Computed values

Task: estimate the LDA result for substitutional P on the Si site (P_Si) in GeSiSn (P-3m1) (doped with 12.5% phosphorus).
Answer: density of states within about 0.4 eV of the Fermi energy 0.136 states/eV per atom

Q: What does PBEsol give for the (111) face of rhodium metal (Rh) (Fm-3m) (slab thickness = 6.6 Å)?
A: The surface energy σ is 2.38 J/m2.

Q: What does PBEsol give for thallium gallium diselenide (TlGaSe₂) (I4/mcm)?
A: The atomic volume is 25.3 Å³ per atom.
In the lab, it shows a volume of 26.01 Å³/atom (diffraction).

Task: estimate the WC result for WC-type tantalum nitride(11-20) (slab thickness = 13.2 Å) (remark: doubtful: it includes the strain energy of another functional's geometry).
Answer: surface energy σ 3.68 J/m2

Task: estimate the PBE result for AgSnTeSe (R3m).
Answer: theoretical electronic band gap 0.00 eV

Task: estimate the PBE result for HfZrNbGeO8 (P222) (remark: doubtful).
Answer: density of states within about 0.4 eV of the Fermi energy 0.225 states/eV per atom

Task: estimate the PBEsol result for Cu3In2AlO6 (C2/m).
Answer: G_Hill 47.12 GPa, modulus of elasticity (Hill average) 127.8 GPa, Poisson's ratio (Voigt–Reuss–Hill average) 0.356, longitudinal wave speed cL in a polycrystal 5.886 km s⁻¹ and aggregate shear-wave velocity VS 2.784 km s⁻¹

Q: What does PBE+D3(BJ) give for MoSe₄Ta (Cm)?
A: The avg. interlayer spacing is 6.204 angstrom.

Task: estimate the rSCAN result for AuPd(11-20) (R-3m) (slab thickness = 5.6 Å) (remark: doubtful: it includes the strain energy of another functional's geometry).
Answer: surface energy σ 1.43 J/m2

Task: estimate the r²SCAN result for zinc-blende indium antimonide(110) (F-43m) (slab thickness = 9.3 Å).
Answer: theoretical minimum direct energy gap 0.983 eV
Experiment gives bulk InSb (cubic, F-43m) a band gap of 0.18 eV (300 K).

Q: What does MACE-MPA-0 (machine-learned potential) give for the (110) surface of GaNbO4 (C2/m) (10.8 Å film)?
A: The surface energy σ is 0.65 J/m2.

Task: estimate the LDA result for a 2D form of SSeW (P-3m1) (4-layer-thick film).
Answer: IP 4.67 eV

Q: What does PBE give for AuCsO (I4/mmm) (remark: doubtful: it includes the strain energy of another functional's geometry)?
A: The E_form is -0.85 eV/atom.

Task: estimate the LDA result for substitutional Sr on the Ca site (Sr_Ca) in CaPb₂Sn (P4/mmm) (doped with 12.5% strontium) (remark: doubtful).
Answer: density of states within about 0.4 eV of the Fermi energy 0.371 states/eV per atom

Q: What does PBEsol give for As₂CoKMn(100) (I-4m2) (slab thickness = 7.6 Å)?
A: The average nearest-neighbour interatomic distance is 2.497 angstrom, the vertical distance between the film's topmost and bottommost nuclei is 6.099 angstrom and the minimum atomic pair distance r_min is 2.184 angstrom.

Q: What does PET-OMat-S (machine-learned potential) give for SnPbGe6Te8 (Cm)?
A: The atomic volume is 30.0 Å³ per atom.